Simulation summary

tetragonal perovskite lead(II) titanate, +4.5% uniaxial strain along [110], other dimensions held | DFT-LDA | strain energy 21.56 meV per atom | uniaxial stress (tension positive) 12.22 GPa
Ag4VO4 [I-4, no. 82] | DFT (PBEsol) (remark: doubtful) | electronic density of states near the Fermi level (within about 0.2 eV) 0.225 states/eV per atom
AgMnMo2O8 [P2/c, no. 13] | DFT (r2SCAN) | net magnetic moment μ 0.33 μB per atom
Pb2SiGe3 [P3m1, no. 156] | DFT-LDA | E_form 0.30 eV/atom
Bi2O2Se (bismuth oxyselenide) [I4/mmm, no. 139] | HSEsol | computed minimum direct energy gap 2.174 eV
SrAl2Se4 [Cccm, no. 66], on the lattice of SrGa2Se4 | PBEsol+D3(BJ) | electron band mass 0.21 mₑ
Ti2GeSiO8 [C2/m] | DFT (r2SCAN) | density 4.719 g cm⁻³ | mean NN distance 1.843 Å | cell parameter a 8.937 Å | lattice parameter b 5.701 Å | c-axis length 4.482 Å | angle between the a and c axes of the conventional cell 90.36 °
NiZn2O3 [Cm, no. 8] | DFT (PBEsol) (remark: not the ground state) | largest atomic spin magnetic moment 1.316 Bohr magnetons
In2CrO6 [P-31m, no. 162] | DFT-LDA | computed band gap Eg 0.50 eV
CuBiNF [R3m, no. 160], on the lattice of CuBiNH | rev-vdW-DF2 | mean Fermi velocity ⟨vF⟩ 2.059 10⁵ m/s
GaAlN2 [P3m1, no. 156] | DFT (PBE) | atomic volume 11.2 Å^3/atom
Pb3CdSn2Se6 [Cmmm, no. 65], on the lattice of Pb3CdSn2S6 | MS2 | computed band gap Eg 0.00 eV
Li2NbTaSe6 [R-3] | DFT (PBEsol) | E_form -0.76 eV/atom
InPS4 [I-4, no. 82], +0.75% biaxial strain in the (100) plane | DFT (r2SCAN) | atomic volume 25.2 Å^3/atom; vs experimental value: unstrained InPS4 (I-4): volume = 23.87 Å³/atom (diffraction)
Pb2CuHgO4 [P4/mmm] | DFT (PBE) | E_form -0.70 eV/atom
Nb3Mo2CN4 [Amm2, no. 38] | DFT (PBE) | electronic density of states near the Fermi level (within about 0.2 eV) 0.214 states/eV per atom
In3GaN4 [Pm], -0.75% biaxial strain in the (001) plane | DFT (PBE) | cell parameter a 5.616 Å | lattice parameter b 3.458 Å | c-axis length 6.102 Å | density 6.591 g cm⁻³ | mean NN distance 2.069 Å | smallest first-neighbour distance of nitrogen 1.963 Å
WTiN2 [P-3m1] | DFT (PBEsol) | electronic density of states near the Fermi level (within about 0.2 eV) 0.214 states/eV per atom | mean Fermi velocity ⟨vF⟩ 4.073 10⁵ m/s
Mg2LaNbO6 [Fm-3m, no. 225] | DFT (PBEsol) (remark: without LO-TO splitting) | maximum zone-center phonon frequency (no LO-TO splitting) 872 cm⁻¹
AlBN2 [Pmc21], +1% uniaxial strain along [100] | CHGNet 0.3.0+D3(BJ) (machine-learned potential) | atomic volume 8.0 Å^3/atom
SrEu [Cmmm, no. 65] | DFT (PBEsol) | E_form 0.03 eV/atom
Hg3ZnTe4 [P-4m2, no. 115] | AM05 | min. optical phonon freq. at Γ (imag. as negative) 24.74 cm⁻¹
AgZn [R-3m, no. 166] | rSCAN | electronic density of states near the Fermi level (within about 0.2 eV) 0.267 states/eV per atom
Pb3STe2 [I4/mmm], +2.4% uniaxial strain along [001] | DFT (PBEsol) | strain energy 6.172 meV per atom | uniaxial stress (tension positive) 2.527 GPa
CoNbS4, atomically thin sheet, +0.5% uniaxial strain along a shortest lattice vector | DFT (PBE) (remark: doubtful: the gap is so narrow that the bands may be crossed or inverted) | computed minimum direct energy gap 0.063 eV
PbVCO [P3m1, no. 156], +1.5% shear strain between [1-100] and [0001] | MACE-MPA-0 (machine-learned potential) | strain energy 0.061 meV per atom | shearing stress 0.066 GPa
GeSSe, sheet | hybrid DFT (HSE06) (remark: doubtful) | CBM depth below vacuum 5.79 eV
CaBe2As2 [P-3m1, no. 164] | DFT (PBEsol) | min. optical phonon freq. at Γ (imag. as negative) 84.98 cm⁻¹
BaCaTi2O6 [P4/mmm] | CHGNet 0.3.0 (machine-learned potential) | atomic volume 12.4 Å^3/atom
WSe3 [P4/mbm], +1.5% biaxial strain in the (001) plane | GFN1-xTB (tight binding) (remark: doubtful: it relaxed to a cell whose proportions differ from the given one's by over 8%) | atomic volume 33.6 Å^3/atom
HfTaNb2Si4 [Pmmm, no. 47], at 10 GPa | DFT (PBE) | distance from Si to its farthest first-shell neighbor 2.981 Å | relative volume variation -5.645 %
NaCuO [P4/mmm, no. 123] | DFT (PBE) | electron band mass 0.54 mₑ